crystal  space group  system  method  remark  result  experiment
ordered MgI₁.₇₅Br₀.₂₅  P3m1, #156  -  r²SCAN+rVV10  doubtful: it includes the strain energy of another functional's geometry  E_mix (ref. MgBr₂ and MgI₂, both P-3m1) 7.057 meV atom⁻¹  -
(001)-oriented Zr₂N surface  P4₂/mnm, #136  6.6 Å film  PET-MAD-S 1.6 (machine-learned potential)  -  surface energy σ 2.3 J/m²  -
zinc sulphide  Imm2, #44  -  DFT-r2SCAN  -  crystallographic density D_x 4.141 g/cc; mean nearest-neighbor separation 2.332 angstrom; mean interatomic distance between sulfur and its 4 nearest neighbouring atoms 2.332 angstrom  ZnS (phase not stated): density = 4.1 g/cm³
(010)-oriented ordered Si₀.₅Ge₀.₅ surface  Ama2, #40  16.6 Å film, hydrogen-capped  DFT-PBEsol  -  EA 3.9 eV  -
BaSrInTaO₆  I4/mmm, #139  -  HSE06@PBE  -  calculated band gap 2.5 eV  -
iron diantimonide  -  (010)-oriented film, about 13 Å thick, with As for the outermost Sb  WC  -  magnetization M 0.3 μB/atom  -
γ-GaSe  R3m  Hg substituting for Ga (site 2 of 2), 1 in 14  DFT (LDA)  doubtful: it includes the strain energy of another functional's geometry  substitution energy 1.1 eV  -
(11-20)-oriented RbYS₂ surface  R-3m, #166  8.2 Å film  LAK  -  ionization energy 4.8 eV  -
Ni3S2  R32  -  MACE-MPA-0 (machine-learned potential)  -  volume per atom 13 A^3/atom  volume = 13.60 Å³/atom (diffraction)
Cu₃VSe₃S  R3m, #160  -  DFT-PBE  doubtful  static dielectric constant ε_0 8  -
In₇As₆Sb  R3m, #160  -  PET-OMat-S (machine-learned potential)  -  Voigt–Reuss–Hill shear modulus 23.91 GPa; Hill Young's modulus E_H 61.24 GPa; elastic tensor component C11 82.61 GPa; elastic tensor component C12 30.60 GPa; elastic tensor component C13 25.78 GPa; elastic tensor component C33 89.05 GPa  -
MgPbO₃  R3c, #161  -  DFT-HSE06  -  calculated lowest direct bandgap 2.070 eV  -